Crystal	Symmetry	Method	Theoretical band gap [eV]	measured
ZrSnO4	Pmn2_1, no. 31	an optimally tuned hybrid with spin-orbit coupling	4.7	-
KSnAs	R3m, no. 160	HSE06+D3	1.3	KSnAs (P63mc): band gap = 0.65 eV (powder, diffuse reflectance)
Sc2TiO5	Cmcm	GW (G0W0@r2SCAN)	5.4	-
CaSnI4	Pmma	DFT-HSE06	1.8	-
PbLu2S4	Pnma, no. 62	DFT-r2SCAN	2.4	-
NH4SiH2Cl	P-1, no. 2	DFT-HSE06	4.0	-
Mg2In2S5	P-3m1, no. 164	DFT-HSE06	2.1	-
PbTiTeO6	P312	DFT-r2SCAN	1.9	-
Y3Th2Si3	P6_3/mcm, no. 193	DFT-r2SCAN	0.0	-
Rb2ZnCl4	Pnma	DFT-HSE06	6.0	-
RaBaI2F2	P4mm, no. 99	DFT-HSE06	5.2	-
Rb3CrN3	P-1, no. 2	DFT-HSE06	1.8	-